Calculations on PbGeSi2O8 (Immm) with GGA-PBEsol yield an energy of formation of -1.88 eV per atom.
With GGA-PBEsol, we obtain for RhZrP (F-43m, No. 216) a static permittivity of 21.8.
Measurements on unstrained TiMgO3 (R-3) find a volume of 10.25 Å³/atom (diffraction). Calculations on geikielite (TiMgO3) (ε_[0001] = -4.5%, uniaxial) with PET-MAD-S 1.6 (machine-learned potential) yield a volume of 9.9 Å³ per atom.
With PET-OMAD-S (machine-learned potential), we obtain for MgLiRbTe2 (I-4m2, No. 119) a shear modulus (Hill average) of 10.37 GPa, a Young's modulus (Hill average) of 26.36 GPa, an elastic constant C11 of 42.92 GPa, an elastic constant C12 of 8.26 GPa, an elastic constant C13 of 10.33 GPa and an elastic constant C33 of 30.36 GPa.
Calculations on Nb2WC3 (Cm, No. 8) with BEEF-vdW yield a density of states within about 0.2 eV of the Fermi level of 0.645 states/eV per atom.
Calculations on TiHf3C4 (Pm-3m, No. 221) with r²SCAN yield a resistivity at 300 K of 19.2 μΩ cm.
As measured, CuKCs2F6 (Fm-3m) has a = 8.894 Å (diffraction). With r²SCAN, we obtain for CuKCs2F6 double perovskite a lattice constant a of 8.947 Å, a density of 4.474 g/cm³ and a mean distance to the nearest neighbour of 2.225 Å.
Calculations on La2SrSe2F4 (I4/mmm, No. 139) with GGA-PBEsol yield a lowest optical phonon at the zone centre (negative if imaginary) of 65.88 cm⁻¹.
Calculations on hexagonal WC (shear strain of +6.75% between the [0001] and [11-20] directions) with MACE-MPA-0 (machine-learned potential) (remark: without LO-TO splitting) yield a top optical phonon of 648 cm⁻¹.
Calculations on Mn4NiCo3 (Im-3m, No. 229) with r²SCAN yield a density of 8.069 g/cm³, a mean distance to the nearest neighbour of 2.478 Å, a lattice constant a of 5.722 Å, a mean distance from Ni to its 8 nearest neighbours of 2.478 Å and a mean distance from Co to its 8 nearest neighbours of 2.478 Å.
Calculations on Sr2SI2 (R-3m, No. 166) with PET-OMAD-S+D3(BJ) (machine-learned potential) yield a volume of 33.5 Å³ per atom.
With PET-MAD-S 1.6 (machine-learned potential), we obtain for FrYSe2 (R-3m) (+1.6% uniaxial strain along [11-20]) a volume of 34.2 Å³ per atom.
With GGA-PBEsol, we obtain for Al5N4As (Imm2, No. 44) a bulk modulus of 128 GPa.
With GGA-PBEsol, we obtain for In4PAs2Sb (R3m) a shear modulus (Hill average) of 24.22 GPa, a Young's modulus (Hill average) of 63.10 GPa, an elastic constant C11 of 89.25 GPa, an elastic constant C12 of 38.52 GPa, an elastic constant C13 of 31.28 GPa and an elastic constant C33 of 99.44 GPa.
With PBEsol+D3, we obtain for ZnN2F2 (C2/m, No. 12) (under 1 GPa) (remark: without LO-TO splitting) a top optical phonon of 2302 cm⁻¹.
Calculations on CrCu2S4 (P-42m, No. 111) with r2SCAN+rVV10 (remark: doubtful) yield a hole mass (harmonic mean over directions) of 0.771 m_e.
With r²SCAN, we obtain for Sn2Co2ZrLa (P-3m1, No. 164) (at the lattice parameters of LaZrCo2Ge2) a density of states within about 0.2 eV of the Fermi level of 0.503 states/eV per atom.
Calculations on AlNaS2 (C2/c, No. 15) with PET-OMat-S (machine-learned potential) yield an energy of formation of -1.21 eV per atom.
With r2SCAN+D3(BJ), we obtain for HfZrS4 (P2/m) (-2.4% biaxial strain in the (001) plane) an energy relative to the unstrained cell of 8.865 meV/atom and a mean in-plane stress, positive in tension of -2.680 GPa.
Calculations on MoCuZn (P4mm) (on the lattice of MoIrZn) with r²SCAN yield a mean distance to the nearest neighbour of 2.662 Å and a mean distance from the Cu site to its 12 nearest neighbours of 2.712 Å.
Calculations on GaAg5Sr (I-4m2, No. 119) with SCAN (remark: doubtful: it includes the strain energy of another functional's geometry) yield an energy of formation of -0.17 eV per atom.
With GGA-PBEsol, we obtain for Sn2Pb2S3Se (Cm, No. 8) a calculated band gap of 0.00 eV.
Calculations on Co2YBGe (I4mm, No. 107) with PBEsol+DMFT yield a largest lasting moment of a d shell in the paramagnet of 0.082 μB, a largest instantaneous moment of a d shell of 1.414 μB and a mass enhancement of the quasiparticles of 1.195.
Calculations on CdAg2GeSe2S2 (C2, No. 5) with r2SCAN+D3(BJ) (remark: doubtful: it includes the strain energy of another functional's geometry) yield an energy of formation of -0.40 eV per atom.